Calculated properties

According to PBE+D3, CaB₆ (calcium boride) (space group Pm3̄m) has an energy of formation of -0.42 eV/atom. When it is measured, the formation enthalpy is -28.6 kcal/mol, or -0.177 eV/atom (298 K). At the r2SCAN+D3 level, monoclinic hafnium(IV) oxide (space group P2₁/c) shows an energy of formation of -3.84 eV/atom. Experimentally, HfO2 (P21/c) has a formation enthalpy of -1144.7 kJ/mol, or -3.9547 eV/atom (monoclinic, 298 K). At the revPBE+D3 level, wurtz-kesterite Li₂Se₄SnZn shows an energy of formation of -0.78 eV/atom. At the DFT (PBE) level, PbFCl-type lanthanum oxide chloride shows an energy of formation of -3.17 eV/atom. Experimentally, it has a formation enthalpy of -993.7 kJ/mol (powder, 298 K). At the r2SCAN+rVV10 level, Heusler InNi₂Ti shows an energy of formation of -0.38 eV/atom. Measurements on InNi2Ti (Fm-3m) find a formation enthalpy of -114 kJ/mol (by high-temperature direct reaction calorimetry). According to DFT (PBE), gamma′-tetrairon mononitride has an energy of formation of -0.03 eV/atom. As measured, it has a formation enthalpy of -2.6 kcal/mol (γ' face-centred cubic). According to PBE+U, O₁₈Se₅Sr₂V₃ (space group Pnma) has an energy of formation of -1.95 eV/atom. According to optB88-vdW, AlO₈Te₂V (space group P2₁/c) has an energy of formation of -2.03 eV/atom. According to DFT (r2SCAN), Cs3Sb2Br9 (space group P-3m1) has an energy of formation of -1.35 eV/atom. At the DFT (r2SCAN) level, B2 GaNi (space group Pm3̄m) shows an energy of formation of -0.36 eV/atom. Experiment gives GaNi (Pm-3m) a formation enthalpy of -89.81 kJ/mol (powder, 298 K, direct synthesis calorimetry). At the DFT (PBE) level, Sn₃Zr₅ (space group P6₃/mcm) shows an energy of formation of -0.57 eV/atom. When it is measured, the formation enthalpy is -569.6 kJ/mol (direct synthesis calorimetry). According to LAK, C14 HfMn₂ has an energy of formation of -0.13 eV/atom. Measurements on it find a formation enthalpy of -60.9 kJ/mol (powder, high-temperature direct synthesis calorimetry). According to MACE-MPA-0 (a learned potential that was trained on PBE), at its own relaxed structure and not DFT's, cubic Laves phase HfMo₂ has an energy of formation of -0.18 eV/atom. Experiment gives HfMo2 (Fd-3m) a formation enthalpy of -19.2 kJ/mol, or -0.06633 eV/atom (powder, high-temperature direct synthesis calorimetry). At the PBE0 level, full-Heusler Co₂MnSi shows an energy of formation of -0.35 eV/atom. Experiment gives Co2MnSi (Fm-3m) a formation enthalpy of -169.6 kJ/mol (powder, 298 K, high-temperature direct synthesis calorimetry). At the r2SCAN+D4 level, NaO₆Si₂V (space group C2/c) shows an energy of formation of -2.87 eV/atom. According to r2SCAN+D4, VOCl (vanadium oxymonochloride) (space group Pmmn) has an energy of formation of -2.26 eV/atom. Experimentally, it has a formation enthalpy of -607 kJ/mol (298.15 K).